Calculated properties

DFT-PBEsol run on BaNiCu (space group P-6m2) finished: volume = 22 Å³/atom
hybrid DFT (HSE06) run on AgIn₃ (space group P4/mmm) finished: volume = 24 Å³/atom
PET-OMAD-S (machine-learned potential) run on Nb6Pt3CuNi2 (space group C2/m), at 10 GPa finished: volume = 14 Å³/atom
r²SCAN+D3(BJ) run on Sc₂ZnHfO₆ (space group R3) finished: volume = 12 Å³/atom
hybrid DFT (HSE06) run on MgGeN₂ (space group R3m), [0001] axis strained uniaxially by +1% finished: volume = 12 Å³/atom
PET-OMat-S+D3(BJ) (machine-learned potential) run on HfZr2Se3S3 (space group P1) finished: volume = 23 Å³/atom
rev-vdW-DF2 run on NaZnSeH (space group R-3m), +0.75% (11-20) biaxial strain finished: volume = 19 Å³/atom
LAK run on Ba₃OS₂ (space group P-3m1) finished: volume = 29 Å³/atom
DFT-PBEsol run on delafossite CuGaO₂, +1% (10-10) biaxial strain finished: volume = 11 Å³/atom [observed: unstrained CuGaO2 (R-3m): volume 11.32 Å³/atom (diffraction)]
DFT (r2SCAN) run on SrCoSi (space group P4/nmm) finished: volume = 23 Å³/atom
SOGGA run on InAl3As4 (space group P3m1) finished: volume = 24 Å³/atom
r²SCAN+SOC run on Ti₂Te (space group P6₃/mmc) finished: volume = 20 Å³/atom
hybrid DFT (HSE06) run on VCrB (space group Ima2) finished: volume = 10 Å³/atom
hybrid DFT (HSE06) run on NbHf₂SiC₄ (space group P3m1) finished: volume = 14 Å³/atom
DFT (r2SCAN) run on L12-ordered Au₃Cu finished: volume = 16 Å³/atom [observed: volume 17.07 Å³/atom (diffraction)]
DFT (r2SCAN) run on Cu₂ZnGeS₂Se₂ (space group Fmm2) finished: volume = 20 Å³/atom